DFT results

CdSnSbBi [R3m], +1.5% biaxial strain in the (0001) plane, other dimensions held; PBE+SOC; density of states N(E) averaged over approximately EF ± 0.2 eV 0.154 states/eV per atom
Fe3Co [Cmmm], +1.6% uniaxial strain along [100]; WC; density of states N(E) averaged over approximately EF ± 0.2 eV 0.943 states/eV per atom; mean carrier speed at the Fermi energy 3.142 10⁵ m/s; spin polarisation near the Fermi level -2.99 %; largest local magnetic moment (spin contribution) 2.408 μB
GaAlAsBi [R3m], ε_biax = +0.5% in the (11-20) plane; DFT-PBE; density of states N(E) averaged over approximately EF ± 0.2 eV 0.097 states/eV per atom; E_strained − E_unstrained 0.366 meV atom⁻¹; average in-plane stress (tensile positive) 0.449 GPa
SnGeSe4 [P2/m]; DFT (LDA) (remark: doubtful); density of states N(E) averaged over approximately EF ± 0.2 eV 0.159 states/eV per atom
BeGeCTe [I212121]; DFT-PBEsol (remark: doubtful); density of states N(E) averaged over approximately EF ± 0.2 eV 0.160 states/eV per atom
hcp gold, ε_biax = +1% in the (11-20) plane; optB88-vdW; density of states N(E) averaged over approximately EF ± 0.2 eV 0.290 states/eV per atom; E_strained − E_unstrained 0.087 meV atom⁻¹; average in-plane stress (tensile positive) 0.362 GPa
ZrHfSi2 [Pmmm]; DFT (LDA); density of states N(E) averaged over approximately EF ± 0.2 eV 0.446 states/eV per atom; mean carrier speed at the Fermi energy 4.389 10⁵ m/s
CSi2 [I-4m2]; DFT-PBEsol; density of states N(E) averaged over approximately EF ± 0.2 eV 0.216 states/eV per atom; Voigt–Reuss–Hill shear modulus 71.90 GPa; E_VRH 187.0 GPa; C11 212.1 GPa; C12 107.4 GPa; C13 125.0 GPa
indium monobismuthide (InBi) [Immm]; DFT (LDA); density of states N(E) averaged over approximately EF ± 0.2 eV 0.421 states/eV per atom; mean carrier speed at the Fermi energy 11.83 10⁵ m/s
SrPbNb2O6 [I-42m]; RPBE; density of states N(E) averaged over approximately EF ± 0.2 eV 0.339 states/eV per atom
ZrTaSi4 [Amm2]; DFT-PBE; density of states N(E) averaged over approximately EF ± 0.2 eV 0.444 states/eV per atom
Zr3Fe4Sb2 [P-62m], at 3 GPa; DFT-PBEsol; density of states N(E) averaged over approximately EF ± 0.2 eV 0.806 states/eV per atom
Hf3Pt [P63/mmc]; DFT-r2SCAN; density of states N(E) averaged over approximately EF ± 0.2 eV 0.901 states/eV per atom
molybdenum diphosphide (MoP2) [C2/m]; DFT-PBEsol; density of states N(E) averaged over approximately EF ± 0.2 eV 0.225 states/eV per atom
TaNbTe4 [P-6m2], ε_biax = -1% in the (0001) plane; DFT-r2SCAN; density of states N(E) averaged over approximately EF ± 0.2 eV 0.920 states/eV per atom
B1 chromium(III) nitride; DFT-PBEsol (remark: not the ground state); density of states N(E) averaged over approximately EF ± 0.2 eV 1.221 states/eV per atom; mean carrier speed at the Fermi energy 2.384 10⁵ m/s; spin polarisation near the Fermi level 59.90 %; Voigt–Reuss–Hill shear modulus 93.01 GPa; E_VRH 243.1 GPa; C11 438.2 GPa; vs observed: Young's modulus 400 GPa (B1-NaCl); CrN (Fm-3m): C11 540 GPa (film, X-ray diffraction strain analysis of a polycrystalline coating)
Ga2PSb [R3m]; r2SCAN+D3(BJ); density of states N(E) averaged over approximately EF ± 0.2 eV 0.020 states/eV per atom
BaSrRu2O6 [Imm2], uniaxially strained by +3% along [010], zero transverse strain; DFT-PBEsol; density of states N(E) averaged over approximately EF ± 0.2 eV 0.506 states/eV per atom; spin polarisation near the Fermi level -18.42 %; largest local magnetic moment (spin contribution) 1.172 μB; E_strained − E_unstrained 9.510 meV atom⁻¹; axial stress under uniaxial loading (tensile positive) 8.110 GPa
NbMoS4, 2D sheet, in-plane uniaxial ε = +2%, ⊥ shortest lattice translation; DFT-r2SCAN; density of states N(E) averaged over approximately EF ± 0.2 eV 0.434 states/eV per atom
Ga2AlInAsBi3 [Cm], same cell size and shape as Ga2AlInAsSb3; DFT-PBEsol (remark: doubtful); density of states N(E) averaged over approximately EF ± 0.2 eV 0.056 states/eV per atom
YHf2Ta [Pmm2], under biaxial strain of -2.4% in the (001) plane, other dimensions fixed; DFT-PBE; density of states N(E) averaged over approximately EF ± 0.2 eV 0.992 states/eV per atom; average in-plane stress (tensile positive) -6.229 GPa
L11 NiCu [R-3m]; DFT-r2SCAN (remark: doubtful); density of states N(E) averaged over approximately EF ± 0.2 eV 0.808 states/eV per atom; spin polarisation near the Fermi level -54.97 %
Ba2BiTaO6 [P4/mmm]; RPBE; density of states N(E) averaged over approximately EF ± 0.2 eV 0.088 states/eV per atom
Mo3SnTe8, 2D sheet; DFT (LDA); density of states N(E) averaged over approximately EF ± 0.2 eV 0.457 states/eV per atom